{"compound": "AgAuLi2S4Sn", "space_group": "I222", "method": "PET-OMAD-S+D3(BJ) (machine-learned potential)", "remark": "doubtful: it relaxed to a cell whose proportions differ from the given one's by over 8%", "minimum optical phonon frequency ω_min at the Γ point (imaginary modes negative) [1/cm]": -58.28}
{"compound": "Ag2CaGe2", "space_group": "Fmmm", "method": "HSE06", "electronic density of states near the Fermi level (within about 0.4 eV) [states/eV per atom]": 0.264}
{"compound": "PdSb3Ta2", "space_group": "P-4m2", "method": "PBEsol", "volume [Å3/atom]": 19.9}
{"compound": "YRu2GeSi", "space_group": "I4mm", "system": "+1% biaxial strain in the (001) plane", "method": "rMS-RPBEl", "remark": "doubtful: the average over energy may be far from the value at the Fermi level itself, and can even change the other way", "electronic density of states near the Fermi level (within about 0.2 eV) [states/eV per atom]": 0.478}
{"compound": "MoNiO3", "space_group": "R-3", "system": "+1% (0001) biaxial strain", "method": "PBEsol+DMFT", "calculated VBM–CBM gap [eV]": 0.00}
{"compound": "BGa4P4Sb", "space_group": "R3m", "system": "at a pressure of 6 GPa", "method": "PET-OMAD-S (machine-learned potential)", "volume [Å3/atom]": 18.4}
{"compound": "O6Sr2TaTl", "space_group": "Fm-3m", "method": "HSE06", "Poisson's ratio (Voigt–Reuss–Hill average)": 0.354, "longitudinal sound speed in the polycrystalline material [km/s]": 5.391, "aggregate shear-wave velocity VS [km/s]": 2.561, "ΘD (elastic) [K]": 353.6}
{"compound": "ordered Cd0.25Zn0.75O", "space_group": "P-4m2", "lab value": "Cd0.25Zn0.75O (alloy, P63mc): band gap 2.46 eV (film, near-band-edge luminescence)", "method": "SCAN", "calculated Eg (direct) [eV]": 0.580}
{"compound": "HfTe", "space_group": "I41md", "method": "LDA", "ΔE relative to P-6m2 [meV/atom]": 23.03}
{"compound": "ordered MnS0.4Te0.6", "space_group": "R3m", "system": "with the lattice vectors of Zn5S2Te3", "method": "r²SCAN", "electronic density of states near the Fermi level (within about 0.2 eV) [states/eV per atom]": 0.297, "degree of spin polarisation around EF [%]": -61.53, "largest atomic spin magnetic moment [μB]": 4.482}
{"compound": "titanium mononitride (TiN)", "space_group": "P-6m2", "system": "with the lattice vectors of MoN", "lab value": "unstrained TiN (phase not stated): band gap 0 eV (metallic, no gap)", "method": "LDA", "calculated VBM–CBM gap [eV]": 0.00}
{"compound": "TaIr5", "space_group": "Cmmm", "system": "+1.5% biaxial strain in the (001) plane", "method": "HSE06", "minimum optical phonon frequency ω_min at the Γ point (imaginary modes negative) [1/cm]": 109.0}
{"compound": "SrMgZrPt2", "space_group": "I-4m2", "method": "BEEF-vdW", "electronic density of states near the Fermi level (within about 0.2 eV) [states/eV per atom]": 0.758}
{"compound": "AlCu4GeScTi", "space_group": "P4/mmm", "method": "r²SCAN", "ρ [g/cc]": 6.656, "mean nearest-neighbor separation [Å]": 2.601, "lattice constant a [Å]": 4.240, "lattice parameter c [Å]": 6.198, "Ge-site bond length averaged over the 8 nearest neighbours [Å]": 2.679}
{"compound": "CaCu2In", "space_group": "Pmma", "method": "PBEsol", "volume [Å3/atom]": 18.6}
{"compound": "Ba3SSe2", "space_group": "P-3m1", "method": "PET-OMAD-S (machine-learned potential)", "volume [Å3/atom]": 34.1}
{"compound": "Ba2O6TaZr", "space_group": "Fm-3m", "method": "TPSS", "electronic density of states near the Fermi level (within about 0.2 eV) [states/eV per atom]": 0.197}
{"compound": "ordered Mg1.5Hg0.5MnSe3", "space_group": "P3m1", "method": "HSE06", "remark": "not the ground state", "calculated VBM–CBM gap [eV]": 1.55}
{"compound": "ordered Cd0.5Hg0.5Te", "space_group": "P-4m2", "system": "at a pressure of 8 GPa", "method": "PET-OMAD-S (machine-learned potential)", "minimum optical phonon frequency ω_min at the Γ point (imaginary modes negative) [1/cm]": -37.47}
{"compound": "Mg2HfZrAu4", "space_group": "P4/mmm", "method": "SCAN+rVV10", "remark": "doubtful: it includes the strain energy of another functional's geometry", "ΔHf [eV/atom]": -0.81}
{"compound": "MgPt5", "space_group": "P4/mmm", "method": "PBEsol", "ΔHf [eV/atom]": -0.26}
{"compound": "LaPt2Sn", "space_group": "R-3m", "system": "with the lattice vectors of LaPt2Ga", "method": "PBEsol", "electronic density of states near the Fermi level (within about 0.2 eV) [states/eV per atom]": 0.571, "mean Fermi velocity ⟨vF⟩ [10⁵ m/s]": 6.096, "direction-averaged Drude plasma frequency [eV]": 5.837, "intraband plasma frequency ωp (E ∥ ab) [eV]": 6.398, "bare c-axis plasma frequency ωp,c [eV]": 4.510, "direction-averaged resistivity scaling figure of merit (ρ0λ) [10⁻¹⁶ Ω m²]": 10.46}
{"compound": "Hf2Mg3Pd3TiZr3", "space_group": "Cmm2", "method": "r²SCAN+SOC", "calculated VBM–CBM gap [eV]": 0.00}
{"compound": "CaCoH6K", "space_group": "F-43m", "method": "r²SCAN", "CBM effective mass [m0]": 0.82}